First-principles data

| Compound | Symmetry | System | Method | Mean atomic volume [A^3/atom] | measured |
|---|---|---|---|---|---|
| TiSiO₄ | I4₁md, No. 109 | - | PET-OMat-S (machine-learned potential) | 9.3 | - |
| RhAuPb₄ | I422, No. 97 | - | LDA | 22.8 | - |
| ordered Ge₀.₂₅Si₀.₇₅O₂ | C2, No. 5 | -1.6% biaxial strain in the (100) plane | PBEsol | 14.3 | - |
| orthorhombic ZnGeN₂ | Pna2₁, No. 33 | -1% biaxial strain in the (100) plane | PBE | 11.6 | unstrained ZnGeN2 (Pna21): volume 11.40 Å³/atom (diffraction) |
| ordered CrW₀.₅Mo₀.₅N₂ | Pmm2, No. 25 | -1.5% biaxial strain in the (001) plane | PBEsol | 8.9 | - |
| Li₄Ag₂V₃F₁₈ | C2/m, No. 12 | - | PBE+U | 14.4 | - |
| PbHg2SSe2 | P-3m1 | - | revPBE | 25.9 | - |
| Ti₂HgC₂ | P4mm, No. 99 | - | r2SCAN | 16.9 | - |
| LiAlI₄ | Pban, No. 50 | - | PET-OMat-S+D3(BJ) (machine-learned potential) | 37.1 | - |
| Si2C3 | I-4m2 | +2.4% uniaxial strain along [001] | GFN1-xTB (tight binding) | 10.1 | - |
| ordered In₀.₅Ga₀.₅P₀.₅Sb₀.₅ | I-4m2, No. 119 | - | PBE | 28.2 | - |
| NaO | P42/mmc | - | PBEsol | 16.3 | NaO (P-62m): volume 12.48 Å³/atom (diffraction) |
| Sc₂In | P6₃/mmc, No. 194 | - | PET-MAD-S 1.6 (machine-learned potential) | 23.1 | - |
| TaMo₂N₃ | P-3m1, No. 164 | - | PET-MAD-S 1.6 (machine-learned potential) | 10.3 | - |
| WTaSTe₃ | P3m1, No. 156 | at 6 GPa | rev-vdW-DF2 | 21.6 | - |
| Fe₄N | P-43m, No. 215 | - | PBE | 11.3 | volume 10.89 Å³/atom (diffraction) |